Calculated properties

We ran PET-MAD-S 1.6+D3(BJ) (machine-learned potential) on ordered WS0.75Se1.25 (P3m1, no. 156) (-2% biaxial strain in the (0001) plane) and found that its V/N is 19 Å³ per atom.
We ran SevenNet-l3i5 (machine-learned potential) on PbGeSiS6 (P2, no. 3) and found that its V/N is 34 Å³ per atom.
We ran WC on ZnK4Sb2 (C2221, no. 20) and found that its V/N is 38 Å³ per atom.
We ran PET-OMat-S (machine-learned potential) on In2O (indium suboxide) (Pn-3m, no. 224) and found that its V/N is 23 Å³ per atom.
We ran SCAN on Pb3Y (Pm-3m, no. 221) and found that its V/N is 28 Å³ per atom. Measurements on Pb3Y (Pm-3m) find a volume of 28.05 Å³/atom (diffraction).
When ZrTiSi2 (Pmn21) (-0.5% biaxial strain in the (001) plane) is calculated with MACE-MPA-0 (machine-learned potential), the V/N is 16 Å³ per atom.
When ordered Cd0.4Zn0.6S0.8Se0.2 (R3m, no. 160) (-3.6% biaxial strain in the (0001) plane) is calculated with Stillinger-Weber (force field), the V/N is 21 Å³ per atom.
We ran rev-vdW-DF2 on GeSSe (P3m1) and found that its V/N is 21 Å³ per atom.
We ran PW91 on rutile hafnium oxide and found that its V/N is 13 Å³ per atom. As measured, HfO2 (P21/c) has a volume of 11.53 Å³/atom (diffraction).
When Cr2WTaP4 (Amm2, no. 38) (at 3 GPa) is calculated with rSCAN, the V/N is 13 Å³ per atom.
When ordered Mg0.4Zn0.6O (Imm2, no. 44) is calculated with DFT-LDA, the V/N is 12 Å³ per atom.
We ran DFT (PBEsol) on cubic SrTiO3 (Pm-3m) (+2% uniaxial strain along [110]) and found that its V/N is 12 Å³ per atom. When unstrained SrTiO3 (Pm-3m) is measured, the volume is 11.91 Å³/atom (diffraction).
When chalcopyrite copper gallium diselenide is calculated with WC, the V/N is 22 Å³ per atom. As measured, it has a volume of 21.76 Å³/atom (293 K, diffraction).
We ran LAK on BeNi (Pm-3m) (-1.6% biaxial strain in the (001) plane) and found that its V/N is 9 Å³ per atom.
When ReW2TaSe8 (P-6m2, no. 187) is calculated with PBE+D3(BJ), the V/N is 20 Å³ per atom.
When ordered Si0.5Ge0.5 (P-3m1, no. 164) (+1.6% biaxial strain in the (11-20) plane) is calculated with PET-OMat-S (machine-learned potential), the V/N is 23 Å³ per atom.
We ran revPBE on cubic barium titanate (Pm-3m, no. 221) (at 4 GPa) and found that its V/N is 13 Å³ per atom. When BaTiO3 (Pm-3m) at ambient pressure is measured, the volume is 12.86 Å³/atom (diffraction).
When rock-salt sodium bromide (Fm-3m, no. 225) (at 8 GPa) is calculated with PET-OMAD-S+D3(BJ) (machine-learned potential), the V/N is 20 Å³ per atom. Experiment gives NaBr (Fm-3m) at ambient pressure a volume of 26.64 Å³/atom (diffraction).
When ordered ZnS0.5Se0.5 (R3m, no. 160) is calculated with Stillinger-Weber (force field), the V/N is 21 Å³ per atom.
We ran DFT (PBEsol) on FeNi (C2/m, no. 12) and found that its V/N is 11 Å³ per atom. When FeNi (P4/mmm) is measured, the volume is 11.49 Å³/atom (diffraction).
We ran DFT (PBEsol) on Ga2BaAs2 (P21/c, no. 14) (at 1.5 GPa) and found that its V/N is 24 Å³ per atom. When Ga2BaAs2 (P21/c) at ambient pressure is measured, the volume is 25.62 Å³/atom (200 K, diffraction).
We ran PET-MAD-S 1.6 (machine-learned potential) on β-mercury (I4/mmm, no. 139) (remark: doubtful: it relaxed to a cell whose proportions differ from the given one's by over 8%) and found that its V/N is 27 Å³ per atom. In experiments on Hg (P21/c), the volume is 45.13 Å³/atom (diffraction).
When NbTiGe4 (F222, no. 22) (at 5 GPa) is calculated with r2SCAN meta-GGA, the V/N is 15 Å³ per atom.
We ran rigid-ion Morse (force field) on ZrGeO4 (zirconium germanate) (P4/nbm, no. 125) and found that its V/N is 10 Å³ per atom. Experiment gives ZrGeO4 (I41/a) a volume of 10.41 Å³/atom (diffraction).